{"formula": "In₇NAs₃Sb₃", "sg": "R3m, rhombohedral", "xc": "r2SCAN meta-GGA", "a-axis length [Å]": 4.350, "c lattice constant [Å]": 75.24, "mass per unit volume [g/cm³]": 5.688, "average nearest-neighbor distance [Å]": 2.595}
{"formula": "Pt₄W", "sg": "I4/m, tetragonal", "xc": "r2SCAN meta-GGA", "a-axis length [Å]": 6.254, "c lattice constant [Å]": 3.906, "mass per unit volume [g/cm³]": 20.96, "average nearest-neighbor distance [Å]": 2.743, "minimum first-shell coordination distance d_min of Pt [Å]": 2.739, "longest Pt–neighbour distance in the first coordination sphere [Å]": 2.880}
{"formula": "ZrPo", "sg": "P6₃/mmc, hexagonal", "case": "[11̄00] axis strained uniaxially by +0.5%", "xc": "r2SCAN meta-GGA", "a-axis length [Å]": 3.847, "c lattice constant [Å]": 8.205, "mass per unit volume [g/cm³]": 9.514, "average nearest-neighbor distance [Å]": 3.020, "minimum first-shell coordination distance d_min of Zr [Å]": 3.020, "longest Zr–neighbour distance in the first coordination sphere [Å]": 3.022, "observed": "unstrained ZrPo (P63/mmc): a = 4.031, c = 6.907 Å"}
{"formula": "ordered PbS₀.₆₂₅Se₀.₁₂₅Te₀.₂₅", "sg": "P2/m, monoclinic", "case": "[001] axis strained uniaxially by +3%", "xc": "HSE06 hybrid DFT", "a-axis length [Å]": 7.461, "cell length b [Å]": 4.287, "c lattice constant [Å]": 14.81, "mass per unit volume [g/cm³]": 7.663, "average nearest-neighbor distance [Å]": 3.022, "minimum first-shell coordination distance d_min of S [Å]": 2.975}
{"formula": "manganese mononitride (MnN)", "sg": "I4/mmm, tetragonal", "xc": "DFT (PBEsol)", "a-axis length [Å]": 2.904, "c lattice constant [Å]": 4.043, "mass per unit volume [g/cm³]": 6.718, "average nearest-neighbor distance [Å]": 2.021, "minimum first-shell coordination distance d_min of N [Å]": 2.021, "longest N–neighbour distance in the first coordination sphere [Å]": 2.053, "observed": "a = 2.994, c = 4.175 Å (synchrotron powder X-ray diffraction)"}
{"formula": "D019 Fe3Ga", "sg": "P63/mmc", "case": "-1% biaxial strain in the (0001) plane", "xc": "DFT (PBEsol)", "a-axis length [Å]": 5.043, "c lattice constant [Å]": 4.136, "mass per unit volume [g/cm³]": 8.652, "average nearest-neighbor distance [Å]": 2.450, "minimum first-shell coordination distance d_min of Ga [Å]": 2.522, "longest Ga–neighbour distance in the first coordination sphere [Å]": 2.561}
{"formula": "CoMnV₆", "sg": "Cmmm, orthorhombic", "case": "under an applied pressure of 10 GPa", "xc": "r2SCAN meta-GGA", "a-axis length [Å]": 5.726, "cell length b [Å]": 17.18, "c lattice constant [Å]": 5.727, "mass per unit volume [g/cm³]": 7.421, "average nearest-neighbor distance [Å]": 2.470, "minimum first-shell coordination distance d_min of V [Å]": 2.460}
{"formula": "SbGaF₆", "sg": "R3̄, rhombohedral", "xc": "r2SCAN meta-GGA", "a-axis length [Å]": 5.214, "c lattice constant [Å]": 14.34, "mass per unit volume [g/cm³]": 4.508, "average nearest-neighbor distance [Å]": 1.940}
{"formula": "MnCs₂F₂Cl₄", "sg": "I4/mmm, tetragonal", "xc": "DFT (PBEsol)", "a-axis length [Å]": 6.839, "c lattice constant [Å]": 10.22, "mass per unit volume [g/cm³]": 3.478, "average nearest-neighbor distance [Å]": 2.389}
{"formula": "In₄HgSb₄Se", "sg": "R3m, rhombohedral", "xc": "r2SCAN meta-GGA", "a-axis length [Å]": 4.611, "c lattice constant [Å]": 55.84, "mass per unit volume [g/cm³]": 5.940, "average nearest-neighbor distance [Å]": 2.769, "minimum first-shell coordination distance d_min of Se [Å]": 2.617, "longest Se–neighbour distance in the first coordination sphere [Å]": 2.825}
{"formula": "SbTeSe3", "sg": "P21/m", "case": "at 6 GPa", "xc": "r2SCAN meta-GGA", "a-axis length [Å]": 6.191, "cell length b [Å]": 3.796, "c lattice constant [Å]": 10.67, "mass per unit volume [g/cm³]": 6.449, "average nearest-neighbor distance [Å]": 2.676}
{"formula": "indium bismuthide (InBi)", "sg": "P4/mmm, tetragonal", "xc": "r2SCAN meta-GGA", "a-axis length [Å]": 3.408, "c lattice constant [Å]": 5.142, "mass per unit volume [g/cm³]": 9.002, "average nearest-neighbor distance [Å]": 3.408, "minimum first-shell coordination distance d_min of Bi [Å]": 3.408, "longest Bi–neighbour distance in the first coordination sphere [Å]": 3.524}
{"formula": "CdAlAg₁₀", "sg": "C2/m, monoclinic", "case": "biaxial ε_∥ = -1.5%, (010) plane", "xc": "r2SCAN meta-GGA", "a-axis length [Å]": 9.517, "cell length b [Å]": 8.907, "c lattice constant [Å]": 4.922, "mass per unit volume [g/cm³]": 9.863, "average nearest-neighbor distance [Å]": 2.837, "minimum first-shell coordination distance d_min of Cd [Å]": 2.894}
{"formula": "chalcopyrite cadmium silicon arsenide", "sg": "I4̄2d, tetragonal", "case": "[001] axis strained uniaxially by -2%", "xc": "HSE06 hybrid DFT", "a-axis length [Å]": 5.956, "c lattice constant [Å]": 10.73, "mass per unit volume [g/cm³]": 5.067, "average nearest-neighbor distance [Å]": 2.431, "minimum first-shell coordination distance d_min of As [Å]": 2.357, "longest As–neighbour distance in the first coordination sphere [Å]": 2.652, "observed": "unstrained CdSiAs2 (chalcopyrite, I-42d): a = 5.884, c = 10.882 Å (298 K), density = 5.12 g/cm³ (X-ray density, X-ray diffraction)"}
{"formula": "ReW₂TaS₈", "sg": "Cm, monoclinic", "xc": "r²SCAN+D3(BJ)", "a-axis length [Å]": 24.66, "cell length b [Å]": 3.236, "c lattice constant [Å]": 5.550, "mass per unit volume [g/cm³]": 7.627, "average nearest-neighbor distance [Å]": 2.403, "β angle of the conventional unit cell [°]": 103.0}
{"formula": "La₄HF₃Cl₈", "sg": "Imm2, orthorhombic", "case": "under an applied pressure of 1 GPa", "xc": "HSE06+D3", "a-axis length [Å]": 4.109, "cell length b [Å]": 25.14, "c lattice constant [Å]": 7.141, "mass per unit volume [g/cm³]": 4.039, "average nearest-neighbor distance [Å]": 2.648, "minimum first-shell coordination distance d_min of H [Å]": 2.321}